Computed values

crystal & space group & system & method & result & lab value \\
\hline
silver chromium diselenide (AgCrSe$_{2}$) & R3m & - & r²SCAN & saturation magnetisation μ_0M_s 0.44 T & saturation moment per atom = 0.7 μB (hexagonal delafossite-type, polar R3m, single crystal, in a saturating field, pulsed-field magnetization) \\
Ca3Al2(SeO3)6 & R-3c & at 300 K & r²SCAN & lattice thermal conductivity κ$_{L}$ of an individual 100 nm crystallite along the a axis 2.4 W/(m·K); intragranular κ$_{lat}$ along the b axis (grain size 100 nm) 2.4 W/(m·K); lattice contribution to the thermal conductivity along c within one grain of size 100 nm 1.8 W/(m·K) & - \\
WCrLa$_{3}$O$_{6}$S$_{3}$ & P6$_{3}$/m & at 300 K & r²SCAN & frequency at 50% cumulative lattice thermal conductivity 53 cm⁻¹; frequency at 90% cumulative lattice thermal conductivity 218 cm⁻¹ & - \\
lanthanum orthovanadate (LaVO$_{4}$) & P2$_{1}$/c & - & r²SCAN & linear thermal expansion coefficient α$_{a}$ at room temperature 11.6 ×10⁻⁶ K⁻¹; linear thermal expansion coefficient α$_{b}$ at room temperature 6.0 ×10⁻⁶ K⁻¹; lattice thermal expansion coefficient (1/c)(dc/dT) at room temperature 8.8 ×10⁻⁶ K⁻¹ & linear thermal expansion coefficient = 9.74 10⁻⁶/K (303 to 1173 K, high-temperature powder XRD) \\